Task: estimate the HSE result for Pb2SSe (#166) (biaxially strained by +3% in the (11-20) plane, cell otherwise fixed).
Answer: calculated energy band gap 0.95 eV
Experiment gives unstrained PbS0.5Se0.5 (alloy, Fm-3m) a band gap of 0.33 eV (300 K).

Q: What does MACE-MPA-0 (machine-learned potential) give for GdPt3 (#221)?
A: The G_H is 68.74 GPa, the Young's modulus (Voigt–Reuss–Hill average) is 182.9 GPa, the second-order elastic constant C11 is 250.6 GPa, the second-order elastic constant C12 is 144.2 GPa, the second-order elastic constant C44 is 81.61 GPa and the isotropic Poisson ratio (VRH) is 0.330.

Q: What does HSE give for SiC7 (#215) (+2.4% (001) biaxial strain)?
A: The calculated energy band gap is 3.11 eV.

Task: estimate the GGA-PBE result for Fe2WMoO8 (P2) (+1.6% biaxial strain in the (010) plane).
Answer: calculated energy band gap 0.00 eV

Q: What does GGA-PBE give for Ir5Sn7 (#107)?
A: The lattice parameter a is 8.664 Å, the c is 6.555 Å, the volumetric mass density is 12.10 g/cc and the nearest-neighbor distance averaged over all atoms is 2.674 Å.

Q: What does r²SCAN give for osbornite (TiN)?
A: The cell volume per atom is 9.5 Å³ per atom.
Measurements on TiN (Fm-3m) find a volume of 9.51 Å³/atom (diffraction).

Task: estimate the GGA-PBE result for Fe3Co2Mn (#123) (biaxially strained by -3% in the (001) plane, cell otherwise fixed).
Answer: N(E) within ~0.2 eV of E_F 0.983 states/eV per atom, degree of spin polarisation around E_F -6.78 %, maximum atom-resolved spin moment 2.662 Bohr magnetons, strain energy E_s 28.39 meV atom⁻¹ and average in-plane stress (tensile positive) -13.98 GPa

Q: What does vdW-DF-C09 give for HfZrN2 (#187) (+3.6% [0001] uniaxial strain, lateral dimensions fixed) (remark: doubtful)?
A: The average Fermi velocity is 5.602 10⁵ m/s.

Task: estimate the revPBE result for MoNiP2 (#164).
Answer: calculated energy band gap 0.00 eV

Q: What does LAK give for ScGa2AlO6 (Cm) (-0.75% biaxial strain in the (100) plane)?
A: The electron effective mass m* is 0.37 m0.

Task: estimate the LDA result for a sheet of SbVN2Cl2 (ε_biax = -1.6% in plane) (remark: doubtful).
Answer: work function 5.89 eV

Task: estimate the MACE-MPA-0+D3(BJ) (machine-learned potential) result for MgSe (#186).
Answer: lowest q = 0 optical phonon frequency ν_opt (minus sign if imaginary) 41.46 1/cm

Q: What does MACE-MPA-0 (machine-learned potential) give for BaSr2Hf3O9 (#123)?
A: The cell volume per atom is 14.4 Å³ per atom.

Task: estimate the MACE-MPA-0 (machine-learned potential) result for HfZr2VO8 (#38).
Answer: cell volume per atom 11.3 Å³ per atom

Q: What does PET-OMat-S (machine-learned potential) give for TiWCN (R3m)?
A: The lowest q = 0 optical phonon frequency ν_opt (minus sign if imaginary) is 156.0 1/cm.

Task: estimate the GGA-PBEsol result for a sheet of HfS2 (-1.5% biaxial strain in its plane).
Answer: electron affinity χ 5.23 eV

Task: estimate the GGA-PBE result for ZnHgSSe (#156).
Answer: cell volume per atom 25.2 Å³ per atom

Q: What does GGA-PBEsol give for LuYAl2O6 (#123) (fixed LaYAl2O6 cell)?
A: The calculated energy band gap is 2.84 eV.

Q: What does rigid-ion Morse (force field) give for Ba2SnTiO6 (Fm-3m) (+1% biaxial strain in the (001) plane) (remark: without LO-TO splitting)?
A: The top zone-centre optical mode is 786 1/cm.

Task: estimate the GGA-PBE result for CdH2 (#225).
Answer: N(E) within ~0.2 eV of E_F 0.293 states/eV per atom and average Fermi velocity 5.500 10⁵ m/s

Q: What does GGA-PBEsol give for GeSi3O8 (#12) (-2.4% (001) biaxial strain)?
A: The maximum first-shell bond length around oxygen is 1.903 Å and the out-of-plane strain ε_⊥ for the (001) orientation is 2.392 %.

Task: estimate the GGA-PBEsol result for In2Sc5N7 (I-4m2).
Answer: volumetric mass density 4.495 g/cc, nearest-neighbor distance averaged over all atoms 2.104 Å, lattice parameter a 3.476 Å, c 33.79 Å and Sc-site bond length averaged over the 4 nearest neighbours 2.097 Å

Q: What does GGA-PBE give for In2GaAlSb4 (#25) (remark: without LO-TO splitting)?
A: The top zone-centre optical mode is 283 1/cm.

Task: estimate the r²SCAN+rVV10 result for Sn5O6 (#14) (+2% [001] uniaxial strain).
Answer: calculated smallest direct gap 1.867 eV